Computed values

* wurtzite ZnS (P6<sub>3</sub>mc), +1.2% biaxial strain in the (0001) plane: GGA-PBE volume 20.6 Å³/atom; vs experiment: unstrained ZnS (P63mc): volume = 19.81 Å³/atom (diffraction)
* Cd<sub>2</sub>Zn<sub>2</sub>S<sub>3</sub>Se (P3m1), -3% biaxial strain in the (0001) plane: GGA-PBEsol lattice constant a 3.856 Å, lattice constant c 13.56 Å, density 5.050 g/cm³, mean distance to the nearest neighbour 2.389 Å, shortest distance from Zn to its first shell of neighbours 2.303 Å, longest distance from Zn to its first shell of neighbours 2.352 Å
* RbNb<sub>2</sub>O<sub>5</sub> (Cmmm), -2.25% biaxial strain in the (001) plane, other dimensions held: GGA-PBEsol density of states within about 0.2 eV of the Fermi level 0.182 states/eV per atom, energy relative to the unstrained cell 20.67 meV/atom, mean in-plane stress, positive in tension -11.97 GPa
* Hf<sub>2</sub>Nb<sub>3</sub>CN<sub>4</sub> (Cm), +1.5% shear strain between [001] and [010]: PET-MAD-S 1.6 (machine-learned potential) energy relative to the unstrained cell 1.514 meV/atom, shear stress 2.802 GPa
* Na<sub>2</sub>Mg<sub>2</sub>GeSe (Pmm2): GGA-PBEsol density 2.544 g/cm³, mean distance to the nearest neighbour 2.769 Å, lattice constant a 4.533 Å, lattice constant b 4.659 Å, lattice constant c 7.609 Å, mean distance from the Ge site to its 3 nearest neighbours 2.549 Å
* TiMo (Cmmm), +0.5% uniaxial strain along [010]: SCAN density of states within about 0.2 eV of the Fermi level 1.136 states/eV per atom, mean Fermi velocity 4.509 10⁵ m/s
* rocksalt LaS (Fm-3m): GGA-PBEsol (remark: without LO-TO splitting) top optical phonon 268 cm-1
* GaFeBa2F9 (P21, no. 4): r²SCAN largest spin moment on one atom 3.680 μB
* cubic GaN, at 6 GPa: GGA-PBEsol lattice constant a 4.452 Å, density 6.302 g/cm³, mean distance to the nearest neighbour 1.928 Å, shortest distance from Ga to its first shell of neighbours 1.928 Å, longest distance from Ga to its first shell of neighbours 1.928 Å, change in volume -2.934 %; vs experiment: GaN (cubic, F-43m) at ambient pressure: a = 4.52 Å (300 K); GaN (zincblende, F-43m) at ambient pressure: density = 6.08 g/cm³
* W<sub>2</sub>MoS<sub>6</sub>, ultrathin sheet: GFN1-xTB (tight binding) calculated smallest direct gap 1.868 eV
* CoRuSi<sub>2</sub> (P4mm), at 9 GPa: GGA-PBE change in volume -4.021 %
* Si<sub>5</sub>C<sub>7</sub> (Cm), +0.5% biaxial strain in the (010) plane: LDA density of states within about 0.4 eV of the Fermi level 0.098 states/eV per atom
* RuCo<sub>2</sub>PtSi<sub>8</sub> (P4/mmm): LDA (remark: doubtful: it includes the strain energy of another functional's geometry) energy of formation -0.51 eV/atom
* Cd<sub>2</sub>Zr<sub>2</sub>P<sub>3</sub>Cl<sub>3</sub> (C2/m), +3% uniaxial strain along [001]: PET-OMAD-S+D3(BJ) (machine-learned potential) volume 21.1 Å³/atom
* TiNbO4 (Cmmm): GGA-PBE density of states at the Fermi level 0.656 states/eV per atom
* NaInSe<sub>2</sub> (R-3m), -1.2% uniaxial strain along [1-100]: PET-OMat-S+D3(BJ) (machine-learned potential) lowest optical phonon at the zone centre (negative if imaginary) 94.08 cm⁻¹
* Fe<sub>2</sub>CoPd (P4/mmm): r2SCAN+rVV10 calculated band gap 0.00 eV
* Y2Fe17C (C2/m): GGA-PBE largest spin moment on one atom 2.640 μB
* In2O (Pn-3m): GGA-PBE density 6.069 g/cm³, mean distance to the nearest neighbour 2.218 Å, lattice constant a 5.123 Å, mean distance from the In site to its 2 nearest neighbours 2.218 Å; vs experiment: In2O (phase not stated): density = 6.99 g/cm³
* CsW<sub>2</sub>P<sub>2</sub> (I4/mmm): GGA-PBEsol (remark: doubtful) density of states within about 0.2 eV of the Fermi level 0.144 states/eV per atom
* AlIn<sub>4</sub>GaTe<sub>3</sub>Se<sub>3</sub>, ultrathin sheet: r²SCAN lattice constant a 7.106 Å, lattice constant b 12.32 Å, mean distance to the nearest neighbour 2.591 Å, height between the outermost atoms 5.485 Å, shortest distance from Ga to its first shell of neighbours 2.519 Å, longest distance from Ga to its first shell of neighbours 2.719 Å
* GeVCSn (Pmm2): r²SCAN volume 18.6 Å³/atom
* NaLiAg<sub>2</sub>In<sub>4</sub>S<sub>8</sub> (C2), +3% biaxial strain in the (001) plane: r²SCAN calculated smallest direct gap 1.544 eV
* MgZnHgTe<sub>3</sub> (Imm2), +2% biaxial strain in the (001) plane: r²SCAN volume 33.0 Å³/atom
* Pb2BiTaO6 (Pmm2), at 1.5 GPa: rev-vdW-DF2 (remark: doubtful) hole mass (harmonic mean over directions) 1.543 m_e
* InGaTe<sub>2</sub>, ultrathin sheet: GGA-PBEsol (remark: without LO-TO splitting) top optical phonon 246 cm-1
* PbHgSeTe (R3m): LDA volume 27.0 Å³/atom
* SnSSe (P3m1): LDA volume 23.1 Å³/atom
* Y<sub>2</sub>Sc<sub>5</sub>N<sub>7</sub> (R-3m), -0.75% biaxial strain in the (0001) plane: GGA-PBEsol volume 11.9 Å³/atom
* MgZnO2 (R-3m), +2.4% biaxial strain in the (0001) plane: PBE+D3 calculated smallest direct gap 2.460 eV; vs experiment: MgZnO2 (alloy, P63mc): band gap = 4.5 eV (film)
* CaTiO<sub>3</sub> (P4mm), on the lattice of PbTiO3: GGA-PBEsol (remark: doubtful) hole mass (harmonic mean over directions) 1.471 m_e
* ZrRuN2 (R-3m): BLYP (remark: without LO-TO splitting) top optical phonon 547 cm-1